{"compound": "CaZn2P2", "space_group": "P-3m1, trigonal", "system": "(11-20) surface, 6.0-Å-thick slab", "method": "WC", "E_vac − E_CBM [eV]": 3.48}
{"compound": "alpha-CsCl", "space_group": "Pm-3m", "system": "(110) surface, 8.4 Å film", "method": "RPBE", "E_vac − E_CBM [eV]": 0.87}
{"compound": "ordered In0.5Ga0.5Se0.5Te0.5", "space_group": "R3m, rhombohedral", "system": "nanosheet, layer count 2", "method": "PBE+D3", "remark": "doubtful", "E_vac − E_CBM [eV]": 3.78}
{"compound": "InGaAlN3", "space_group": "Cm, monoclinic", "system": "(010) surface, 6.5-Å-thick slab", "method": "HSE06@PBE", "E_vac − E_CBM [eV]": 3.99}
{"compound": "Hf2SSe3", "space_group": "Pm", "system": "sheet, 3 layers", "method": "DFT (LDA)", "remark": "doubtful", "E_vac − E_CBM [eV]": 5.43}
{"compound": "ordered MoS1.5Se0.5", "space_group": "Cm, monoclinic", "system": "nanosheet, layer count 2", "method": "rev-vdW-DF2", "remark": "doubtful", "E_vac − E_CBM [eV]": 4.94}
{"compound": "1T-PtSe2", "system": "nanosheet, layer count 2", "method": "DFT-PBE", "E_vac − E_CBM [eV]": 4.57}
{"compound": "Pb3SSeTe", "space_group": "P3m1, trigonal", "system": "(11-20) surface, 8.7-Å-thick slab", "method": "DFT-PBEsol", "E_vac − E_CBM [eV]": 3.70}
{"compound": "In2AlP2As", "space_group": "Imm2", "system": "(100) surface, 6.2 Å film", "method": "DFT-PBE", "E_vac − E_CBM [eV]": 4.63}
{"compound": "anti-CdCl2-type Cs2O", "space_group": "R-3m, rhombohedral", "system": "(11-20) surface, 6.2-Å-thick slab", "method": "HSE06@PBE", "E_vac − E_CBM [eV]": 1.36, "measured": "Cs2O (R-3m): electron affinity 0.6 eV"}
{"compound": "rock-salt YN", "space_group": "Fm-3m", "system": "(001) surface, 9.7 Å film", "method": "DFT (LDA)", "E_vac − E_CBM [eV]": 3.34}
{"compound": "ordered Bi2S1.5Te1.5", "space_group": "C2/m, monoclinic", "system": "nanosheet, layer count 2", "method": "DFT (LDA)", "E_vac − E_CBM [eV]": 5.10}
{"compound": "BiSb3Se3Te3", "system": "V_Se^× defect (next to 2 Bi and 4 Sb) in a sheet, simulation box of 20 atoms", "method": "r2SCAN+D4", "remark": "doubtful", "E_vac − E_CBM [eV]": 4.01}
{"compound": "MgZn4O5", "space_group": "I4/mmm", "system": "(110) surface, 8.5 Å film", "method": "DFT-r2SCAN", "E_vac − E_CBM [eV]": 3.38, "measured": "Zn0.8Mg0.2O (P63mc): electron affinity 3.7 eV (film, UPS and UV-vis Tauc gap)"}
{"compound": "In2SeS", "space_group": "R3m", "system": "sheet, 1 layer", "method": "HSE06@PBE", "remark": "doubtful", "E_vac − E_CBM [eV]": 4.08}
{"compound": "BiSb3SeTe5", "space_group": "Cm, monoclinic", "system": "nanosheet, thickness 1 layer", "method": "DFT (LDA)", "remark": "doubtful", "E_vac − E_CBM [eV]": 4.53}